Sc2Y2AlN5 in No. 160
functional: r2SCAN+rVV10
calculated energy gap: 0.49 eV

ordered Si0.5Ge0.5 in No. 15
functional: GW (G₀W₀@PBEsol)
calculated energy gap: 0.91 eV
lab value: Si0.5Ge0.5 (alloy, amorphous): optical gap = 1.45 eV (film, hydrogenated a-Si,Ge:H, about 50 at.% Ge, glow discharge, Tauc plot)

TaSi2C3 in No. 156
functional: r2SCAN+rVV10
calculated energy gap: 0.00 eV

mitrofanovite Pt3Te4, +0.8% biaxial strain in the (0001) plane
functional: LDA
calculated energy gap: 0.00 eV
lab value: unstrained Pt3Te4 (trigonal layered mitrofanovite, R-3m): band gap = 0 eV (metallic, no gap)

GaSbN2 in No. 156, at 0.5 GPa
functional: GGA-PBE
calculated energy gap: 0.15 eV

HfSnO4 in No. 65
functional: PBE0@PBE
calculated energy gap: 4.92 eV

ScCuS2 in P3m1, -2.4% uniaxial strain along [0001], other dimensions held
functional: PBEsol0
calculated energy gap: 2.48 eV
lab value: unstrained ScCuS2 (P3m1): band gap = 2.05 eV (powder, diffuse reflection spectroscopy)

Pb2HfSnO6 in No. 99
functional: HSE06@PBE
calculated energy gap: 3.53 eV